Computed values

| compound | symmetry | case | method | remark | result |
|---|---|---|---|---|---|
| scandium hydride ScH | Fm3̄m, No. 225 | - | r²SCAN | - | magnetic moment 0.12 μ_B/atom |
| HgCd2Se2S | Cmc21 | - | HSE06 | - | mean atomic volume 27.9 Å³/atom |
| barium lead oxide BaPb₃O₄ | P6̄2c, No. 190 | - | r²SCAN | - | shear modulus G 18 GPa; Young modulus 45 GPa |
| Cd3Te2Se | Cc | (101) surface | r2SCAN+rVV10 | - | E_surf 0.40 J m-2 |
| strontium lanthanum copper selenide SrLaCuSe₃ | Pnma, No. 62 | - | r²SCAN | - | shear modulus G 30 GPa; Young modulus 76 GPa |
| BaTe3 | P-421m | - | r2SCANh | - | formation enthalpy -1.10 eV per atom |
| lanthanum tin telluride La₂SnTe | C2/c, No. 15 | - | r2SCAN+rVV10 | - | shear modulus G 29 GPa; Young modulus 73 GPa |
| Mg₃Pt₄Ga intermetallic | R3, No. 146 | - | r²SCAN | - | mean atomic volume 15.7 Å³/atom |
| hexagonal GaInO₃ | - | - | G0W0 with the Wannier-Mott model (from r2SCAN) | with the binding by the Wannier-Mott model | energy of the lowest-lying direct excitonic state at the G₀W₀+BSE level 3.84 eV |
| lanthanum magnesium gallium oxide LaMgGa₃O₇ | Cmm2, No. 35 | - | an estimate of Ce³⁺'s light (PBEsol ΔSCF and a learned potential's force constants, scaled to measurement) | - | estimated photon energy of 5d → 4f emission from trivalent cerium 2.80 eV |
| GeO₆TeTl₂ | R3, No. 146 | - | r2SCAN+rVV10 | - | sliding energy barrier 5.19 meV/Å²; interlayer sliding barrier (at the harder gap if there are two) 5.19 meV/Å² |
| LiB6C | Amm2 | - | r2SCAN+rVV10 | - | shear modulus G 194 GPa; Young modulus 442 GPa |
| Ta₂Rh₅Ga intermetallic | Pbam, No. 55 | - | r²SCAN | - | ρ 13.50 g/cc; E_compound − E_competing phases -31 meV/atom; cohesive energy Ec 6.46 eV per atom; DOS at EF 0.13 per eV per atom |
| DyMgCo intermetallic | Cmcm, No. 63 | - | r²SCAN | - | compression modulus 54 GPa |
| barium zinc vanadium oxide BaZn₂V₂O₈ | P3̄, No. 147 | - | r2SCAN+U | - | magnetic moment 0.00 μ_B/atom |
| Y2OsC2 | Pnma | (101) surface | r2SCAN+rVV10 | - | E_surf 1.69 J m-2 |